First-principles data

| Crystal | Symmetry | observed | Theory | Atomic volume [Å³/atom] |
|---|---|---|---|---|
| BaTiSi3O9 | P-6c2 | volume 13.31 Å³/atom (diffraction) | r2SCAN | 13.4 |
| Mg<sub>6</sub>SiO<sub>8</sub> | Fm-3m | - | r2SCANh | 9.5 |
| Ti<sub>8</sub>O<sub>13</sub> | P-1 | - | r2SCAN+U+rVV10 | 10.9 |
| AuCdO<sub>2</sub> | P-1 | - | HSEsol | 14.0 |
| Pd4GaSn | Pmn21 | - | OFR2 | 15.5 |
| Hf2In5 | P4/mbm | - | r2SCAN | 23.2 |
| orthorhombic distrontium germanide | Pnma | volume 33.67 Å³/atom (diffraction) | r2SCAN | 33.7 |
| zinc-blende ZnPo | - | volume 31.39 Å³/atom (diffraction) | HSEsol | 30.9 |
| Sn<sub>2</sub>InPd<sub>2</sub> | P4/mbm | - | r2SCAN | 20.4 |
| Dy3SbO3 | C2/m | - | r2SCAN+rVV10 | 18.3 |
| CuNiYSi<sub>2</sub> | I-4m2 | - | r2SCAN | 15.2 |
| Ca<sub>3</sub>SrSi<sub>2</sub> | P2<sub>1</sub>/m | - | r2SCAN | 28.9 |
| Bi<sub>2</sub>Sn<sub>3</sub>Ga<sub>2</sub> | Pnnm | - | r2SCAN+rVV10 | 26.6 |
| MnNiSi | Pnma | - | r2SCAN | 12.0 |
| Pd<sub>2</sub>Ti<sub>3</sub> | I4/mmm | - | r2SCAN | 15.8 |
| Ni<sub>12</sub>Y<sub>2</sub>P<sub>7</sub> | P-6 | - | r2SCAN+rVV10 | 12.1 |